{"formula": "SmBiMoO5", "sg": "P4/m", "xc": "r2SCAN+rVV10", "remark": "4f levels left out", "calculated smallest direct band-gap energy E_g,dir [eV]": 0.52}
{"formula": "delta-tripotassium hexafluoroaluminate", "xc": "HSE", "calculated smallest direct band-gap energy E_g,dir [eV]": 8.71}
{"formula": "AuLaS", "sg": "Pnma, orthorhombic", "xc": "r2SCAN+rVV10", "calculated smallest direct band-gap energy E_g,dir [eV]": 1.37}
{"formula": "SnGaCa2N3", "sg": "Pnma, orthorhombic", "xc": "HSE", "calculated smallest direct band-gap energy E_g,dir [eV]": 2.59, "crystal density [g cm⁻³]": 4.97}
{"formula": "BaTe", "sg": "Cmcm", "xc": "HSE", "calculated smallest direct band-gap energy E_g,dir [eV]": 1.98}
{"formula": "MgTe", "sg": "P63/mmc", "expt.": "MgTe (F-43m): band gap = 3.6 eV", "xc": "r2SCAN+rVV10", "calculated smallest direct band-gap energy E_g,dir [eV]": 1.17}
{"formula": "MnCo2SiO6", "sg": "P-1, triclinic", "xc": "r2SCAN+U", "calculated smallest direct band-gap energy E_g,dir [eV]": 1.34}
{"formula": "MnRhZrO5", "sg": "P21/c", "xc": "r2SCAN+U", "calculated smallest direct band-gap energy E_g,dir [eV]": 0.11}
{"formula": "TiBa2SiO6", "sg": "P-3m1, trigonal", "xc": "r²SCAN", "calculated smallest direct band-gap energy E_g,dir [eV]": 2.92}
{"formula": "Mn2CoZnMgLiO8", "sg": "Pmn2_1, orthorhombic", "xc": "r2SCAN+U", "calculated smallest direct band-gap energy E_g,dir [eV]": 1.78}
{"formula": "Y2Te2S", "sg": "Pbcn, orthorhombic", "xc": "r2SCAN+rVV10", "calculated smallest direct band-gap energy E_g,dir [eV]": 1.63}
{"formula": "CdCuO2", "sg": "I4/mcm, tetragonal", "xc": "r2SCAN+U", "calculated smallest direct band-gap energy E_g,dir [eV]": 1.61}
{"formula": "VCoCuO4", "sg": "R3, rhombohedral", "xc": "r2SCAN+U+rVV10", "calculated smallest direct band-gap energy E_g,dir [eV]": 1.90}
{"formula": "Sc2Zn2S5", "sg": "Cc, monoclinic", "xc": "r2SCAN+rVV10", "calculated smallest direct band-gap energy E_g,dir [eV]": 1.33}
{"formula": "InNaFr2Cl6", "sg": "Fm-3m, cubic", "xc": "HSEsol", "calculated smallest direct band-gap energy E_g,dir [eV]": 4.54, "crystal density [g cm⁻³]": 4.48, "E_compound − E_competing phases [meV/atom]": -23}
{"formula": "VMnBO4", "sg": "Pnma, orthorhombic", "xc": "r2SCAN+U", "calculated smallest direct band-gap energy E_g,dir [eV]": 1.48}